Computed values

According to r²SCAN, weissbergite (TlSbS2) (space group P-1) has a ΔH_f of -0.42 eV/atom.
At the AM05 level, MnNa2Ge2Se6 (space group I4/mcm) shows a spin moment at the Mn site of 4.08 Bohr magnetons.
At the revPBE level, WCeO4Cl (space group Pc) shows a ΔH_f of -2.45 eV/atom.
According to revPBE, β-MnS (space group F-43m) has a volume per atom of 21.4 Å³ per atom. In experiments on MnS (F-43m), the volume is 21.95 Å³/atom (diffraction).
According to LAK, Ga4Pb4GeS12 (space group P-421c) (r²SCAN-relaxed geometry) has a theoretical smallest direct band-gap energy E_g,dir of 3.08 eV. Experimentally, it has a band gap of 2.35 eV (tetragonal, approximate).
At the r2SCANh level, AlB2-type YB2 shows a volume per atom of 12.1 Å³ per atom. In experiments on it, the volume is 11.98 Å³/atom (diffraction).
According to r2SCAN+D3, CoNb2O6 (space group Pbcn) has a magnetic moment per atom of 0.33 μB per atom.
According to GGA-PBE, ZrSiO4 (space group I41/amd) has a bulk modulus B_0 of 204 GPa. Measurements on ZrSiO4 (I41/amd) find a bulk modulus of 227 GPa (zircon, single crystal, linear P-V fit, static compression XRD).
At the GGA-PBE level, Th3Si2 (space group P4/mbm) shows a unit cell dimension a of 7.842 Å and a c-axis length of 4.160 Å. Experimentally, it has a = 7.841, c = 4.166 Å (tetragonal).
According to r²SCAN, WCaO4 (space group I41/a) (remark: without LO-TO splitting) has a highest optical phonon frequency at Γ of 925 1/cm. Measurements on it find a highest zone-centre phonon of 910 cm⁻¹ (spontaneous Raman).
According to r2SCAN0, CsCl-type RhGd has a volume per atom of 20.8 Å³ per atom. When RhGd (Pm-3m) is measured, the volume is 20.27 Å³/atom (diffraction).
At the r2SCANh level, L12 Rh3Nb shows an isotropic modulus of rigidity of 168 GPa, an aggregate Young's modulus of 422 GPa, an aggregate Poisson's ratio of 0.254, a c11 of 457 GPa, a c12 of 200 GPa and a c13 of 200 GPa.
At the DD-r2SCANH with spin-orbit coupling level, Na3As-type Na3Sb (r2SCAN+rVV10 optimized structure) shows a theoretical smallest direct band-gap energy E_g,dir of 1.33 eV. When Na3Sb (P63/mmc) is measured, the band gap is 1.1 eV (hexagonal, Na3As type, n-type).
According to r2SCAN+D3, WAg2O4 (space group Pnn2) (remark: without LO-TO splitting) has a highest optical phonon frequency at Γ of 892 1/cm. As measured, WAg2O4 (Fd-3m) has a highest zone-centre phonon of 912 cm⁻¹ (powder, micro-Raman).
At the GGA-PBEsol level, ScGdS3 (space group Pnma) (remark: in its own antiferromagnetic order) shows a magnetic moment per atom of 0.00 μB per atom.
At the r²SCAN level, layered monoclinic GeS2 shows a ΔH_f of -0.39 eV/atom. In experiments on GeS2 (P21/c), the formation enthalpy is -125 kJ/mol (at 298 K, by fluorine bomb calorimetry).
According to r²SCAN, sursassite Mn2Al3Si3O14H3 (remark: in its own antiferromagnetic order) has a magnetic moment per atom of 0.00 μB per atom.
According to revPBE+D3, AlYO3 perovskite has an isotropic modulus of rigidity of 118 GPa, an aggregate Young's modulus of 296 GPa, an aggregate Poisson's ratio of 0.248, a c11 of 302 GPa, a c12 of 127 GPa and a c13 of 124 GPa.
According to G₀W₀@HSE06, chalcopyrite CdSiAs2 (space group I-42d) (on the r2SCAN structure) has a theoretical smallest direct band-gap energy E_g,dir of 1.66 eV. Experiment gives it a band gap of 1.6 eV.
At the vdW-DF2 level, AgTi2 (space group I4/mmm) shows a volume per atom of 18.5 Å³ per atom.
At the vdW-DF-cx level, YbB6 (space group Pm-3m) shows a speed of sound for longitudinal waves of 6.78 km/s, a transverse acoustic velocity of 3.72 km/s and a Θ_D of 515 K. Experiment gives it a Debye temperature of 763 K.
According to optB86b-vdW, MnPSe3 (space group R-3) (remark: in its own antiferromagnetic order) has a magnetic moment per atom of 0.00 μB per atom.
According to r²SCAN, CrF2 (space group P21/c) has a ΔH_f of -2.71 eV/atom. Experiment gives it a formation enthalpy of -778.2 kJ/mol (298.15 K).
At the PBE, Reuss's bound, as under hydrostatic pressure level, MgCaSi2O6 diopside shows a bulk modulus B_0 of 93 GPa. Experiment gives it a bulk modulus of 104.1 GPa (monoclinic clinopyroxene, single crystal, 300 K, single-crystal XRD in diamond anvil cell).
According to rVV10, MnBi2Te4 (space group R-3m) has a ΔH_f of -0.14 eV/atom.
According to CAM-B3LYP, CdNa2Ge2S6 (space group Cc) (r²SCAN-relaxed geometry) has a theoretical energy band gap of 6.14 eV.
At the GGA-PBEsol level, alpha-SnS (r2SCAN+rVV10 optimized structure) (remark: on the structure from r²SCAN+rVV10) shows an ion-clamped dielectric constant of 14.7. Measurements on it find an electronic permittivity of 14 (single crystal, along c, 300 K, oscillator fit to polarised far-infrared reflectivity).
At the BEEF-vdW level, V2ZnBa2O8 (space group P21/c) shows a unit cell dimension a of 8.143 Å, a unit-cell parameter b of 16.462 Å, a c-axis length of 6.237 Å and a unit-cell angle β of 90.35 °.
At the r2SCAN0 level, rock-salt CaSe shows a c33 of 118 GPa, a c44 of 30.7 GPa and a c66 of 30.7 GPa.
At the RPBE level, GaPd2 (space group Pnma) shows a volume per atom of 15.4 Å³ per atom. Experiment gives it a volume of 14.43 Å³/atom (295 K, diffraction).
According to r2SCAN0, lorándite TlAsS2 has a volume per atom of 27.2 Å³ per atom. As measured, TlAsS2 (P21/c) has a volume of 25.76 Å³/atom (diffraction).
According to GGA-PBE, K2SO4 (space group Pnma) has an isotropic modulus of rigidity of 12.6 GPa, an aggregate Young's modulus of 32.7 GPa, an aggregate Poisson's ratio of 0.293, a c11 of 47.0 GPa, a c12 of 17.8 GPa and a c13 of 16.4 GPa. In the lab, K2SO4 (Pnma) shows a shear modulus of 17.4 GPa, a Young's modulus of 44.1 GPa and a Poisson's ratio of 0.27.